| formula | space group | case | method | remark | result | lab value |
|---|---|---|---|---|---|---|
| ordered Hg0.5Zn0.5S0.5Te0.5 | R3m | - | Stillinger-Weber (force field) | - | elastic stiffness c44 21.02 GPa | - |
| CPbSnTa | P3m1 | - | PET-OMat-S (machine-learned potential) | - | elastic stiffness c44 3.33 GPa; Hill-averaged Poisson ratio 0.402 | - |
| K2S6Sb2Ti | P-3 | - | MACE-MPA-0 (machine-learned potential) | - | elastic stiffness c44 8.02 GPa | - |
| beta′-AgZn | Pm-3m | - | r²SCAN | - | elastic stiffness c44 62.49 GPa; Hill-averaged Poisson ratio 0.387 | C44 54.8 GPa (ultrasonic pulse-echo data of Matsuo 1980) |
| AlCuN4Si2 | I-4 | - | PET-OMAD-S+D3(BJ) (machine-learned potential) | - | elastic stiffness c44 144.9 GPa; Hill-averaged Poisson ratio 0.292; polycrystalline P-wave velocity 9.407 km/s; polycrystalline transverse sound velocity 5.099 km/s; Debye temperature from elastic wave velocities 795.7 K | - |
| ILaNaSb | P4/mmm | - | PET-OMat-S (machine-learned potential) | - | elastic stiffness c44 10.50 GPa; Hill-averaged Poisson ratio 0.285; polycrystalline P-wave velocity 3.482 km/s; polycrystalline transverse sound velocity 1.909 km/s; Debye temperature from elastic wave velocities 193.3 K | - |
| ordered Ta0.8Nb0.2C | R-3m | - | SevenNet-0 (machine-learned potential) | - | elastic stiffness c44 176.4 GPa; Hill-averaged Poisson ratio 0.317; polycrystalline P-wave velocity 6.110 km/s; polycrystalline transverse sound velocity 3.164 km/s; Debye temperature from elastic wave velocities 469.9 K | - |
| lead tin selenide PbSnSe2 | R-3m | - | PET-OMat-S (machine-learned potential) | - | elastic stiffness c44 38.39 GPa | - |
| ordered In0.5Al0.5P0.25Sb0.75 | R3m | - | PET-OMAD-S (machine-learned potential) | - | elastic stiffness c44 19.55 GPa; Hill-averaged Poisson ratio 0.310; Vickers hardness H_V from an empirical formula 3.285 GPa; polycrystalline P-wave velocity 4.051 km/s; polycrystalline transverse sound velocity 2.124 km/s; Debye temperature from elastic wave velocities 229.5 K | - |
| strontium copper iron oxide Sr3CuFe2O6 | P4/mmm | - | PET-OMat-S (machine-learned potential) | - | elastic stiffness c44 44.19 GPa; Hill-averaged Poisson ratio 0.245; polycrystalline P-wave velocity 5.792 km/s; polycrystalline transverse sound velocity 3.365 km/s; Debye temperature from elastic wave velocities 460.5 K | - |
| tin | P63/mmc | - | GFN1-xTB (tight binding) | - | elastic stiffness c44 17.20 GPa; Hill-averaged Poisson ratio 0.354; Vickers hardness H_V from an empirical formula 2.849 GPa; polycrystalline P-wave velocity 3.819 km/s; polycrystalline transverse sound velocity 1.816 km/s; Debye temperature from elastic wave velocities 186.9 K | Sn (I41/amd): Poisson's ratio 0.33 (293 K, annealed), Vickers hardness 0.05 GPa, longitudinal speed of sound 3.32 km/s (polycrystal, 295 K), transverse speed of sound 1.67 km/s (293 K, isotropic solid); Sn (white, I41/amd): Debye temperature 189 K |
| ZnGeN2 | P3m1 | - | CHGNet 0.3.0 (machine-learned potential) | - | elastic stiffness c44 25.02 GPa; Hill-averaged Poisson ratio 0.340; polycrystalline P-wave velocity 5.447 km/s; polycrystalline transverse sound velocity 2.685 km/s; Debye temperature from elastic wave velocities 391.8 K | - |
| MgPbSSe | P4/mmm | - | PET-OMat-S (machine-learned potential) | - | elastic stiffness c44 22.97 GPa; Hill-averaged Poisson ratio 0.257; polycrystalline P-wave velocity 4.081 km/s; polycrystalline transverse sound velocity 2.335 km/s; Debye temperature from elastic wave velocities 264.9 K | - |
| titanium chromium nitride TiCrN2 | P3m1 | - | PET-OMat-S (machine-learned potential) | - | elastic stiffness c44 42.85 GPa; Hill-averaged Poisson ratio 0.379; polycrystalline P-wave velocity 7.267 km/s; polycrystalline transverse sound velocity 3.203 km/s; Debye temperature from elastic wave velocities 477.8 K | - |
| InGaSb2 | P3m1 | - | LDA | doubtful | elastic stiffness c44 21.66 GPa; Hill-averaged Poisson ratio 0.273; Vickers hardness H_V from an empirical formula 4.011 GPa; polycrystalline P-wave velocity 3.839 km/s; polycrystalline transverse sound velocity 2.144 km/s; Debye temperature from elastic wave velocities 226.8 K | - |
| SnSi3 | P-4m2 | on the lattice of GeSi3 | LDA | - | elastic stiffness c44 38.72 GPa | - |
| ordered In0.4Ga0.6N | R3m | - | GFN1-xTB (tight binding) | - | elastic stiffness c44 36.76 GPa; Hill-averaged Poisson ratio 0.301; Vickers hardness H_V from an empirical formula 6.222 GPa; polycrystalline P-wave velocity 4.975 km/s; polycrystalline transverse sound velocity 2.656 km/s; Debye temperature from elastic wave velocities 362.5 K | - |
| lithium calcium phosphide LiCaP | P-62m | - | PET-OMat-S (machine-learned potential) | - | elastic stiffness c44 46.05 GPa | - |
| indium gallium aluminum antimonide InGaAlSb3 | P3m1 | - | GGA-PBEsol | doubtful | elastic stiffness c44 22.61 GPa; Hill-averaged Poisson ratio 0.296; Vickers hardness H_V from an empirical formula 3.473 GPa; polycrystalline P-wave velocity 3.912 km/s; polycrystalline transverse sound velocity 2.107 km/s; Debye temperature from elastic wave velocities 223.4 K | - |
| CuAu-I ordered In0.5Ga0.5As | - | - | PET-OMat-S (machine-learned potential) | - | elastic stiffness c44 37.24 GPa; Hill-averaged Poisson ratio 0.265; Vickers hardness H_V from an empirical formula 4.353 GPa; polycrystalline P-wave velocity 4.164 km/s; polycrystalline transverse sound velocity 2.354 km/s; Debye temperature from elastic wave velocities 260.8 K | - |
| ZnO | R-3m | on the lattice of NiO | GGA-PBEsol | - | elastic stiffness c44 108.9 GPa; Hill-averaged Poisson ratio 0.356; polycrystalline P-wave velocity 7.444 km/s; polycrystalline transverse sound velocity 3.515 km/s; Debye temperature from elastic wave velocities 571.6 K | unstrained ZnO (P63mc): transverse speed of sound 2.73 km/s (303 K); unstrained ZnO (wurtzite, P63mc): Poisson's ratio 0.353 (single crystal, average computed from measured stiffnesses), Debye temperature 416 K (extrapolated to 0 K); unstrained ZnO (zincite, P63mc): longitudinal speed of sound 6.4 km/s |
| lead mercury telluride PbHgTe2 | P4/mmm | - | GGA-PBEsol | - | elastic stiffness c44 8.83 GPa; Hill-averaged Poisson ratio 0.339; polycrystalline P-wave velocity 2.783 km/s; polycrystalline transverse sound velocity 1.373 km/s; Debye temperature from elastic wave velocities 147.1 K | - |
| body-centered tetragonal carbon | - | - | PET-OMAD-S (machine-learned potential) | - | elastic stiffness c44 441.2 GPa; Hill-averaged Poisson ratio 0.109; Vickers hardness H_V from an empirical formula 62.98 GPa; polycrystalline P-wave velocity 16.82 km/s; polycrystalline transverse sound velocity 11.14 km/s; Debye temperature from elastic wave velocities 2004 K | C (cubic, Fd-3m): longitudinal speed of sound 18.2 km/s; C (diamond, Fd-3m): Poisson's ratio 0.07 (298 K), Vickers hardness 10060 kgf/mm², or 98.655 GPa (298 K), transverse speed of sound 12.3 km/s (derived from measured elastic constants), Debye temperature 1860 K (approximate value) |
| Hf-Ta-Fe compound HfTaFe4 | P63mc | - | PET-OMat-S (machine-learned potential) | - | elastic stiffness c44 59.24 GPa | - |
| scandium gallium aluminum oxide ScGaAl2O6 | R3 | - | MACE-MPA-0 (machine-learned potential) | - | elastic stiffness c44 90.23 GPa; Hill-averaged Poisson ratio 0.287; polycrystalline P-wave velocity 8.565 km/s; polycrystalline transverse sound velocity 4.678 km/s; Debye temperature from elastic wave velocities 725.5 K | - |
| lead iron oxide PbFeO2 | P4/mmm | - | MACE-MPA-0 (machine-learned potential) | doubtful: it relaxed to a cell whose proportions differ from the given one's by over 8% | elastic stiffness c44 41.51 GPa; Hill-averaged Poisson ratio 0.304; polycrystalline P-wave velocity 4.861 km/s; polycrystalline transverse sound velocity 2.577 km/s; Debye temperature from elastic wave velocities 346.6 K | - |
| hafnium titanium carbide HfTi2C3 | P-3m1 | - | MACE-MPA-0 (machine-learned potential) | - | elastic stiffness c44 204.6 GPa; Hill-averaged Poisson ratio 0.200; polycrystalline P-wave velocity 8.062 km/s; polycrystalline transverse sound velocity 4.938 km/s; Debye temperature from elastic wave velocities 729.0 K | - |
| magnesium cobalt oxide MgCoO2 | P3m1 | - | rigid-ion Morse (force field) | not the ground state | elastic stiffness c44 40.00 GPa; Hill-averaged Poisson ratio 0.377; polycrystalline P-wave velocity 6.327 km/s; polycrystalline transverse sound velocity 2.810 km/s; Debye temperature from elastic wave velocities 412.1 K | - |
| barium protactinium oxide BaPaO3 | Pm-3m | - | GGA-PBEsol | - | elastic stiffness c44 5.65 GPa; Hill-averaged Poisson ratio 0.418 | - |
| lead tin titanium oxide PbSnTi2O6 | P4/mmm | - | MACE-MPA-0 (machine-learned potential) | - | elastic stiffness c44 87.91 GPa; Hill-averaged Poisson ratio 0.295; polycrystalline P-wave velocity 6.545 km/s; polycrystalline transverse sound velocity 3.531 km/s; Debye temperature from elastic wave velocities 506.6 K | - |
| Pd | Fm-3m | - | r2SCAN+rVV10 | - | elastic stiffness c44 65.87 GPa | C44 71.6 GPa (fcc) |
| BN4Sc3 | I4/mmm | - | PET-MAD-S 1.6 (machine-learned potential) | - | elastic stiffness c44 134.7 GPa; Hill-averaged Poisson ratio 0.232; polycrystalline P-wave velocity 9.466 km/s; polycrystalline transverse sound velocity 5.595 km/s; Debye temperature from elastic wave velocities 842.7 K | - |